ordered Cd0.75Zn0.25Te (Cm, no. 8) / PET-MAD-S 1.6 (machine-learned potential) / average volume per atom 33.4 Å³/atom
Na5InGe2 (P21/m, no. 11), ε_[100] = +0.8%, uniaxial / DFT (PBEsol) / average volume per atom 27.7 Å³/atom
TiSnS4 (I-4m2) / CHGNet 0.3.0 (machine-learned potential) (remark: doubtful: it relaxed to a cell whose proportions differ from the given one's by over 8%) / average volume per atom 22.9 Å³/atom
ZrTiV2Co4Si4 (Pm, no. 6), -1% biaxial strain parallel to (001) / DFT (PBE) / average volume per atom 12.8 Å³/atom
delta-tungsten mononitride (P-6m2, no. 187) / DFT (PBE) / average volume per atom 10.4 Å³/atom; vs experimental value: volume = 10.23 Å³/atom (diffraction)
Zn4SSe3 (R3m) / LDA+U / average volume per atom 21.0 Å³/atom
BiTiO3 (R3m, no. 160), under an applied pressure of 2.5 GPa / DFT (PBEsol) / average volume per atom 12.1 Å³/atom
ordered Ta0.125Nb0.875N (Pmm2, no. 25), ε_[010] = +3%, uniaxial / DFT (r2SCAN) / average volume per atom 10.9 Å³/atom